Simulation summary

Zn₂SSe [P-4m2, tetragonal] was studied in HSE06 hybrid DFT, where its calculated bandgap energy equals 2.78 eV.

Within r2SCAN+D3(BJ)-ATM, TiMg₂GeO₆ [C2/m, monoclinic] is found to have a calculated bandgap energy of 2.68 eV.

Within DFT (PBEsol), Cs2TeF4Br2 [I4/mmm] is found to have a calculated bandgap energy of 2.61 eV.

In3AlN4 [R3m] was studied in HISS, where its calculated bandgap energy equals 1.93 eV.

Within MS-PBEl, Sc4Zr2In2ON [I4/mmm] is found to have a calculated bandgap energy of 0.00 eV.

Ge2Sb2S2Te3 [R3m] was studied in HSE06 hybrid DFT, where its calculated bandgap energy equals 0.64 eV.

Within DFT-LDA, Al₄ZnAs₄Se [R3m, rhombohedral] is found to have a calculated bandgap energy of 1.47 eV.

Within HSE06 hybrid DFT, Pb₃SnS₂Se₂ [Cm, monoclinic] (remark: doubtful: the cells may differ in a second way, such as a distortion that only some of them made, so their differences needn't come from the stated change) is found to have a calculated bandgap energy of 0.73 eV.

Ta₄Ti₄SiGe₃ [Amm2, orthorhombic] ((100)-plane biaxial strain: +2.4%) was studied in r2SCAN meta-GGA, where its calculated bandgap energy equals 0.00 eV.

LiRb₂AsF₆ [Fm-3m, cubic] was studied in N12, where its calculated bandgap energy equals 4.85 eV.

LiK₂As [R3m, rhombohedral] (keeping the K₂LiSb lattice) was studied in HSE06 hybrid DFT, where its calculated bandgap energy equals 0.85 eV.

Within optB86b-vdW, NbLuO₄ [P2/c, monoclinic] is found to have a calculated bandgap energy of 3.36 eV.

RuCrZrTa [P4mm, tetragonal] (keeping the TaNbCrRu lattice) was studied in AM05+SOC, where its calculated bandgap energy equals 0.00 eV.

Ba2SrCaS4 [P2/m] (+2.25% uniaxial strain along [100], other dimensions held) was studied in HSE06 hybrid DFT, where its calculated bandgap energy equals 3.14 eV.

InZnY₂ [P4/mmm, tetragonal] ([001] axis strained by +2.4%, remaining dimensions unchanged) was studied in WC, where its calculated bandgap energy equals 0.00 eV.

Within DD-r2SCANH, CdTe [P4₂/mnm, tetragonal] is found to have a calculated bandgap energy of 2.02 eV. In the lab, CdTe (zincblende, F-43m) shows a band gap of 1.56 eV (300 K).

Within HSE12s, Hf4Cr [I4/m] is found to have a calculated bandgap energy of 0.00 eV.

Within N12-SX, Al₂O₃ [R3m, rhombohedral] ((0001)-plane biaxial strain: +3%) is found to have a calculated bandgap energy of 5.99 eV. In the lab, unstrained Al2O3 (sapphire, R-3c) shows a band gap of 9.0 eV.

Within r2SCAN meta-GGA, InSc₂Y₂N₅ [Immm, orthorhombic] is found to have a calculated bandgap energy of 1.02 eV.

Ge₂As₂S₅ [P-3m1, trigonal] was studied in HSE06 hybrid DFT, where its calculated bandgap energy equals 0.86 eV.

Al₂Ag₂SSe₃ [C2, monoclinic] was studied in HSE06 hybrid DFT, where its calculated bandgap energy equals 2.51 eV.

Hf₂GeS₄Se₂ [Cm, monoclinic] was studied in r2SCAN+rVV10, where its calculated bandgap energy equals 0.55 eV.

Within HSE06 hybrid DFT, SrInP [P3m1] is found to have a calculated bandgap energy of 0.89 eV.

Al₅C₃N [P6₃mc, hexagonal] (-1% strain applied along the [11-20] axis) was studied in r2SCAN+D3(BJ)-ATM, where its calculated bandgap energy equals 1.06 eV. When unstrained Al5C3N (alloy, P63/mmc) is measured, the band gap is 2.2 eV.